First-principles data

## AlPtCu2 (F-43m)
DFT (PBE) results
formation energy: -0.45 eV per atom

## TlLi5S4 (Pmm2)
r2SCAN meta-GGA results
formation energy: -1.16 eV per atom

## HgB2S4 (R-3)
r2SCAN+rVV10 results
formation energy: -0.41 eV per atom

## Re2Hg3O8 (P-1), spin-restricted
r2SCAN+rVV10 results
formation energy: -1.31 eV per atom

## Ir3HoB (Pm-3m)
DFT (PBE) results
formation energy: -0.66 eV per atom

## Lu2CI2 (P-3m1)
r2SCAN+rVV10 results
formation energy: -1.17 eV per atom

## Ni2LiN (P4/mmm)
r2SCAN meta-GGA results
formation energy: -0.13 eV per atom

## NaLu2TaO6 (R3)
r2SCAN+rVV10 results
formation energy: -3.37 eV per atom

## VInBr3 (R-3c)
r2SCAN+U+rVV10 results
formation energy: -0.95 eV per atom

## ReCs2Br6 (Fm-3m)
r2SCAN meta-GGA results
formation energy: -1.28 eV per atom

## Co3Fe2Sc (P6/mmm)
DFT (PBE) results
formation energy: -0.14 eV per atom

## MoO3 (P21/m), spin-restricted
r2SCAN+rVV10 results
formation energy: -2.03 eV per atom
experiment: MoO3 (Pnma): formation enthalpy -1.95 eV/atom

## GdAu2Cd (Fm-3m)
r2SCAN meta-GGA results
formation energy: -0.68 eV per atom

## Ir5Ho2B2 (R-3m)
DFT (PBE) results
formation energy: -0.75 eV per atom

## L10 NiCo
r2SCAN meta-GGA results
formation energy: -0.01 eV per atom

## Co3Ni3O8 (Pmm2)
r2SCAN+U results
formation energy: -1.10 eV per atom

## CsSrCd4 (Imm2)
r2SCAN meta-GGA results
formation energy: -0.14 eV per atom

## Ni2NaS3 (R-3m)
r2SCAN+rVV10 results
formation energy: -0.66 eV per atom

## KSbP2O8 (R-3)
r2SCAN meta-GGA results
formation energy: -2.17 eV per atom

## Na6O8S2 (R3m)
r2SCAN meta-GGA results
formation energy: -1.78 eV per atom

## MnCrF6 (C2/c)
r2SCAN+U results
formation energy: -2.86 eV per atom

## Fe3NaCs2As4 (Ibam)
r2SCAN meta-GGA results
formation energy: -0.11 eV per atom

## Ca2ZnGe (P21/m)
BEEF-vdW results
formation energy: -0.51 eV per atom

## CuAgCl2 (R3m)
r2SCAN+rVV10 results
formation energy: -0.60 eV per atom

## RbNaHgCl4 (P21)
r2SCAN+rVV10 results
formation energy: -1.60 eV per atom

## TaInSr2O6 (P21/c)
r2SCAN meta-GGA results
formation energy: -2.98 eV per atom

## TlBaLaCuO5 (Aem2)
r2SCAN meta-GGA results
formation energy: -2.09 eV per atom

## NiBe3 (I4/mmm)
r2SCAN meta-GGA results
formation energy: -0.29 eV per atom

## AuRbCl4 (C2/c)
r2SCAN+rVV10 results
formation energy: -1.18 eV per atom
experiment: formation enthalpy -614 kJ/mol (isoperibol solution calorimetry)

## NaUO3(OH) (R3m)
r2SCAN+rVV10 results
formation energy: -2.53 eV per atom

## Bi2HgBa2 (Ibam)
r2SCAN+rVV10 results
formation energy: -0.91 eV per atom

## Al3Pd2U (P6/mmm)
r2SCAN meta-GGA results
formation energy: -0.71 eV per atom